Simulation summary

Task: estimate the PBEsol result for L12 CrPd3 (+1.6% isotropic strain within the (001) plane).
Answer: volume 14.4 Å³/atom

Task: estimate the HSE06+D3(BJ) result for ZrTi2Se6 (space group C2/m) (remark: doubtful).
Answer: computed band gap 0.24 eV

Task: estimate the HSE06+D3 result for C9H8BrNO2 (space group P-1) (at 2 GPa).
Answer: lattice constant a 6.652 Å, lattice constant b 6.674 Å, lattice constant c 9.484 Å, density 2.043 g/cm³, mean distance to the nearest neighbour 1.182 Å and shortest distance from H to its first shell of neighbours 1.076 Å
In experiments on C9H8BrNO2 (P-1), a = 6.979, b = 7.412, c = 9.766 Å (single crystal, 296 K, single-crystal X-ray diffraction, on the paper's own axes).

Q: What does PET-OMat-S (machine-learned potential) give for Pd2SbTe3 (space group P-3m1, #164)?
A: The elastic constant C44 is 26.47 GPa, the Poisson's ratio (Hill average) is 0.316, the longitudinal speed of sound in a polycrystal is 3.244 km/s, the transverse speed of sound in a polycrystal is 1.684 km/s and the elastic Debye temperature is 191.8 K.

Task: estimate the LDA result for MnMo7 (space group P4/mmm, #123) (+0.8% isotropic strain within the (100) plane).
Answer: density of states within about 0.2 eV of the Fermi level 0.908 states/eV per atom, spin polarisation near the Fermi level 12.66 % and largest spin moment on one atom 0.534 μB

Task: estimate the PBEsol result for Ce3FeIn (space group Pm-3m, #221).
Answer: density 7.860 g/cm³, mean distance to the nearest neighbour 2.706 Å, lattice constant a 4.998 Å and mean distance from the Ce site to its 2 nearest neighbours 2.499 Å

Q: What does BEEF-vdW give for CS2 (space group Cmce, #64)?
A: The computed smallest direct gap is 3.325 eV.

Q: What does PBEsol+DMFT give for LiLa2RuO6 (space group C2/m, #12) (-2.4% isotropic strain within the (001) plane)?
A: The largest lasting moment of a d shell in the paramagnet is 2.273 μB and the largest instantaneous moment of a d shell is 2.602 μB.

Q: What does SevenNet-0 (machine-learned potential) give for TaCu8 (space group I4/mmm, #139)?
A: The formation energy is 0.08 eV/atom.

Task: estimate the MACE-MPA-0 (machine-learned potential) result for Cd2Hg3S3Se2 (space group R-3m, #166).
Answer: formation energy -0.18 eV/atom

Task: estimate the WC result for Au4CoSn2S7 (space group C2, #5) (remark: not the ground state; doubtful: the result may owe much to the strain of another method's geometry).
Answer: mean electron effective mass 4.64 m_e

Q: What does SOGGA give for SmYCo (space group Immm, #71) (+1% isotropic strain within the (100) plane) (remark: doubtful)?
A: The density of states within about 0.2 eV of the Fermi level is 3.704 states/eV per atom, the spin polarisation near the Fermi level is 78.27 % and the largest spin moment on one atom is 5.539 μB.